PBEsol gives trigonal Sc3GaB5Al3N12 in #157 a mean electron effective mass of 1.27 m_e. r2SCAN+rVV10 predicts that an isolated sheet of tetragonal PbF4 in #139 (1-layer slab) has an electron affinity of 7.76 eV. PET-MAD-S 1.6 (machine-learned potential) gives a neutral Al-on-C antisite in Nb2AlC MAX phase in P63/mmc (32-atom cell, from the pure elements) a formation energy of 6.14 eV. PBEsol gives monoclinic Al6PSb3As2 in #6 a mean electron effective mass of 0.15 m_e. r2SCAN gives a neutral N antisite on the Br site in monoclinic ZnN4H8Br2 in #12 (30-site supercell) a computed widest gap near the Fermi level of 1.998 eV and a computed gap between filled and empty levels of 1.998 eV. PBE gives tetragonal TaFePtNi in #99 a density of states within about 0.4 eV of the Fermi level of 0.950 states/eV per atom, a spin polarisation near the Fermi level of -38.65 % and a largest spin moment on one atom of 2.881 μB. PBE predicts that tetragonal KMgSb(100) in #129 (t_film = 19.4 Å) has a computed smallest direct gap of 1.028 eV. HSE06@PBE predicts that triclinic ordered Mg0.25Cd0.5Zn0.25Te0.25S0.75 in #1 has a computed band gap of 2.33 eV. r2SCAN+rVV10 gives rhombohedral InGaZnO4(11-20) in #160 (t_film = 6.7 Å) an electron affinity of 4.44 eV. PBEsol predicts that the (010) surface of NiTi in P21/m (9.9 Å film) has a density of states within about 0.2 eV of the Fermi level of 1.015 states/eV per atom. r2SCAN gives cubic ordered Sn0.375Si0.625 in #215 a volume of 25.3 Å³/atom. r2SCAN predicts that monoclinic ordered Ga0.25Al0.75P0.25Sb0.5As0.25 in #6 has a volume of 25.2 Å³/atom. LDA gives tetragonal Ti2TaRu3 in #123 a density of states within about 0.4 eV of the Fermi level of 0.566 states/eV per atom. PBE predicts that trigonal ScZr in #156 has a lattice constant a of 3.269 Å and a lattice constant c of 25.73 Å. BLYP predicts that the (010) surface of ZrO2 in Pnma (8.0 Å film) has a computed smallest direct gap of 4.581 eV. Experimentally, bulk ZrO2 (monoclinic, P21/c) has a smallest direct gap of 5.3 eV (electron energy loss spectroscopy). r2SCAN gives a neutral vacancy on the Al sublattice (next to 8 Al and 4 Mg) in orthorhombic MgAl3 in #65 (Mg-rich case, periodic cell with 32 atoms) (remark: doubtful: it includes the strain energy of another functional's geometry) a formation energy of 1.09 eV.